First-principles data

* cubic potassium silicofluoride (Fm-3m, cubic): PBE computed minimum direct energy gap 7.603 eV [measured: optical gap = 9.6 eV (powder, 7.3 K, exciton peak in synchrotron VUV luminescence excitation spectrum)]
* half-Heusler TiCoSb (F-43m), -2% biaxial strain in the (111) plane: LAK volume 16.9 Å^3/atom
* GaB3N2As2 (Pmm2, orthorhombic), P = 2 GPa: optB88-vdW computed energy band gap 0.32 eV
* 21R-silicon carbide, applied [0001]–[1-100] shear of +6.75%: PBEsol directionally averaged hole effective mass (harmonic mean) 0.569 m_0, strain energy Es 23.60 meV atom⁻¹, σ_shear 10.78 GPa [measured: unstrained SiC (α, hexagonal, P63mc): hole mass = 1 m_e]
* Fe2Co21B6 (Fm-3m): PBEsol net magnetic moment μ 1.01 μB per atom
* MgCd2Hg3S6 (P3m1): SevenNet-l3i5 (machine-learned potential) minimum optical phonon frequency ω_min at the Γ point (imaginary modes negative) 18.81 cm-1
* baddeleyite-type hafnium dioxide: PBEsol volume 11.5 Å^3/atom [measured: volume = 11.53 Å³/atom (diffraction)]
* willemite-II Si3N4 (I-43d), +1.2% biaxial strain in the (111) plane: PET-OMAD-S (machine-learned potential) strain energy Es 4.844 meV atom⁻¹, average of the two in-plane principal stresses (tension taken as positive) 6.723 GPa
* LaMnCo (Imma, orthorhombic): LAK net magnetic moment μ 1.18 μB per atom
* InAlO3 (Cm, monoclinic), ε_[001] = -2.25%, uniaxial: r2SCAN (remark: doubtful) directionally averaged hole effective mass (harmonic mean) 3.006 m_0
* PbZnSe2, 2D sheet, ε_biax = +3% in plane: LDA computed minimum direct energy gap 0.697 eV
* W4S5Se3 (Cm), Cm order with 25% unlike pairs: PBE (remark: doubtful: it includes the strain energy of another functional's geometry) ΔE relative to the Cm ordered structure (50% unlike pairs) 5.435 meV atom⁻¹
* AlBi2FeO6 (R3, rhombohedral): PET-OMat-S (machine-learned potential) volume 12.1 Å^3/atom
* GaAlO3 (R3, rhombohedral), under biaxial strain of +3% in the (0001) plane, other dimensions fixed: PBEsol computed minimum direct energy gap 3.429 eV [measured: GaAlO3 (alloy, R-3c): band gap = 6.45 eV (film, XPS energy-loss onset)]
* ordered Sn0.125Si0.375Ge0.5 (P3m1, trigonal), biaxial ε∥ = -1%, (11-20) plane: PBEsol lattice parameter along the a axis 3.987 angstrom, c-axis length 13.07 angstrom, density 4.520 g/cm3, mean NN distance 2.412 angstrom, d_min(Sn–first shell) 2.509 angstrom, maximum distance from Sn to its first-shell neighbors 2.564 angstrom
* ordered CdS0.5Se0.5 (P3m1, trigonal): r2SCAN lattice parameter along the a axis 4.253 angstrom, c-axis length 6.936 angstrom, density 5.134 g/cm3, mean NN distance 2.577 angstrom
* ordered SnTi0.5Zr0.5O3 (P4/mmm, tetragonal): LDA directionally averaged hole effective mass (harmonic mean) 0.355 m_0
* Ru4GeSi3 (R3), +0.75% uniaxial strain along [0001]: PBE strain energy Es 0.702 meV atom⁻¹, tension-positive uniaxial stress 2.268 GPa
* CsCl-type nickel monoaluminide: MACE-MPA-0 (machine-learned potential) bulk modulus B0 171 GPa [measured: bulk modulus = 158 GPa]
* PbSiGe2 (P-4m2, tetragonal): PET-OMat-S (machine-learned potential) minimum optical phonon frequency ω_min at the Γ point (imaginary modes negative) 50.33 cm-1
* SrCuO2 (Cmcm, orthorhombic), biaxial ε∥ = -0.5%, (001) plane: PBE lattice parameter along the a axis 3.631 angstrom, lattice constant b 16.11 angstrom, c-axis length 4.002 angstrom, density 5.195 g/cm3, mean NN distance 2.041 angstrom, d_min(O–first shell) 1.899 angstrom [measured: SrCuO2 (orthorhombic zigzag-chain, Cmcm): a = 3.577, b = 16.342, c = 3.918 Å (single crystal, Cmcm setting, on the paper's own axes); unstrained SrCuO2 (Cmcm): density = 5.32 g/cm³ (single crystal, X-ray density)]
* B2NP (R3m, rhombohedral), biaxial ε∥ = +1.6%, (11-20) plane: B3LYP computed energy band gap 1.59 eV
* Ni5Ge3 (C2/c, monoclinic): r2SCAN volume 12.1 Å^3/atom
* GeSb2S4, 2D sheet: optB88-vdW computed energy band gap 0.18 eV
* W4Mo3N7 (P-6m2, hexagonal), biaxial ε∥ = -1.2%, (11-20) plane: CHGNet 0.3.0 (machine-learned potential) strain energy Es 3.616 meV atom⁻¹, average of the two in-plane principal stresses (tension taken as positive) -4.521 GPa
* scandium aluminate (ScAlO3) (R32, rhombohedral): PBEsol formation energy -3.32 eV atom⁻¹
* sodium yttrium fluoride (NaYF4) (R-3m, rhombohedral), ε_[0001] = +1.5%, uniaxial: GW (G₀W₀@PBE) computed minimum direct energy gap 10.14 eV
* ordered Ga2.5Al2.5C3N (P3m1, trigonal): PBEsol lattice parameter along the a axis 3.306 angstrom, c-axis length 22.25 angstrom, density 4.602 g/cm3, mean NN distance 1.946 angstrom, d_min(C–first shell) 1.889 angstrom, maximum distance from C to its first-shell neighbors 2.228 angstrom
* MnSnO4 (Cmmm, orthorhombic): mBJ computed energy band gap 1.50 eV
* Co3Sn2S2 (R-3m, rhombohedral), biaxial ε∥ = -0.5%, (0001) plane: PBE volume 15.7 Å^3/atom [measured: unstrained Co3Sn2S2 (R-3m): volume = 15.54 Å³/atom (diffraction)]
* In2AsN (P-4m2, tetragonal), biaxial ε∥ = -1%, (001) plane: vdW-DF volume 23.5 Å^3/atom
* AgCu3As4S4 (Pm, monoclinic): PET-OMat-S (machine-learned potential) minimum optical phonon frequency ω_min at the Γ point (imaginary modes negative) 31.61 cm-1